NbGe2 in P6222 by r²SCAN => energy of formation -0.3 eV per atom [lab value: formation enthalpy = -87.1 kJ/mol (hexagonal, 298 K, derived from disproportionation temperature and thermodynamic data)]
InGeTe in R-3m by r²SCAN => energy of formation -0.3 eV per atom
RbTlTe in Pnma by r²SCAN+U => energy of formation -0.8 eV per atom
intermetallic Pr3Hg8 in R-3m by r²SCAN => energy of formation -0.5 eV per atom
BaIrGe3 in I4mm by r²SCAN => energy of formation -0.6 eV per atom
SbTeSe4 in P-1 by r²SCAN+rVV10 => energy of formation 0.0 eV per atom
Bi3SbTe2 in C2/c by r²SCAN+rVV10 => energy of formation -0.1 eV per atom
Ni4SnGe3 (nickel tin germanide) in Imm2 by r²SCAN => energy of formation -0.2 eV per atom
Ca3V10O25 (calcium vanadium oxide) in P1 by r²SCAN+U => energy of formation -2.6 eV per atom
A15 Zr3Sn in Pm-3n by r²SCAN => energy of formation -0.4 eV per atom
intermetallic ScFeAl in Cmcm by r²SCAN => energy of formation -0.4 eV per atom
La4Ni3Sb8 in I-42m by r²SCAN+rVV10 => energy of formation -0.9 eV per atom
Bi2GeTe4 in R-3m by r²SCAN+rVV10 => energy of formation -0.2 eV per atom [lab value: formation enthalpy = -149.8 kJ/mol (298 K, EMF)]
intermetallic CaAuGa in Pnma by r²SCAN => energy of formation -0.8 eV per atom
intermetallic LiY4Mg3 in R-3m by r²SCAN => energy of formation 0.0 eV per atom
Ba3BiBr2 in Immm by r²SCAN+rVV10 => energy of formation -1.8 eV per atom
Ca2TbRuO6 in P21/c by r²SCAN => energy of formation -2.7 eV per atom
RbSb (rubidium antimonide) in P2_12_12_1 by HSE06 => energy of formation -0.5 eV per atom [lab value: formation enthalpy = -100 kJ/mol, or -0.5182 eV/atom (298.15 K, National Bureau of Standards selected value)]
Ta2CN in P4/mmm by r²SCAN => energy of formation -0.8 eV per atom
Ho4Zr3O12 (holmium zirconium oxide) in P-1 by r²SCAN+rVV10 => energy of formation -3.9 eV per atom
MgRhP in P213 by r²SCAN => energy of formation -0.6 eV per atom
Nd3FeO6 in Cmc21 by r²SCAN+U => energy of formation -3.2 eV per atom
LiNb2O5 (lithium niobium oxide) in P-1, ISPIN = 1 by r²SCAN => energy of formation -2.7 eV per atom
boron subarsenide (B6As) by r²SCAN+rVV10 => energy of formation -0.2 eV per atom
Ba2YAlTe5 (barium yttrium aluminum telluride) in Cmc2_1 by r²SCAN => energy of formation -1.6 eV per atom
Ba2YMn3O7 (barium yttrium manganese oxide) in Pmmm by PBEsol => energy of formation -2.4 eV per atom
hcp vanadium in P6_3/mmc by r²SCAN => energy of formation 0.3 eV per atom
Ca3AgAl3Ge2 in P-62m by r²SCAN => energy of formation -0.5 eV per atom
NbFeSb (niobium iron antimonide) in F-43m by r²SCAN => energy of formation -0.3 eV per atom
hcp niobium in P6_3/mmc, ISPIN = 1 by r²SCAN => energy of formation 0.3 eV per atom
Sc2TeS2 in P-3m1 by HSE06+D3 => energy of formation -1.9 eV per atom
Sc5BSe4 in I4/m by r²SCAN+rVV10 => energy of formation -1.7 eV per atom